Computed values

## Mg2CdHgSSe3 in No. 38
LAK results
V/N: 28 Å^3/atom

## CaAu2Se2 in No. 164
DFT (r2SCAN) results
V/N: 24 Å^3/atom

## MoVS2Se2 in No. 156, under an applied pressure of 2 GPa
rVV10 results
V/N: 19 Å^3/atom

## SnSi4O9 in No. 5
MACE-MPA-0 (machine-learned potential) results
V/N: 11 Å^3/atom

## Sn2Ge5Si in P3m1
GFN1-xTB (tight binding) results
V/N: 26 Å^3/atom

## HfNbTi2N4 in I4/mmm
PET-OMAD-S (machine-learned potential) results
V/N: 10 Å^3/atom

## A15 Nb3Pt in Pm-3n
DFT (PBEsol) results
V/N: 17 Å^3/atom
experimental value: volume 17.13 Å³/atom (diffraction)

## Ir6Cu3Mg2Zn in No. 35
PET-OMAD-S (machine-learned potential) results
V/N: 14 Å^3/atom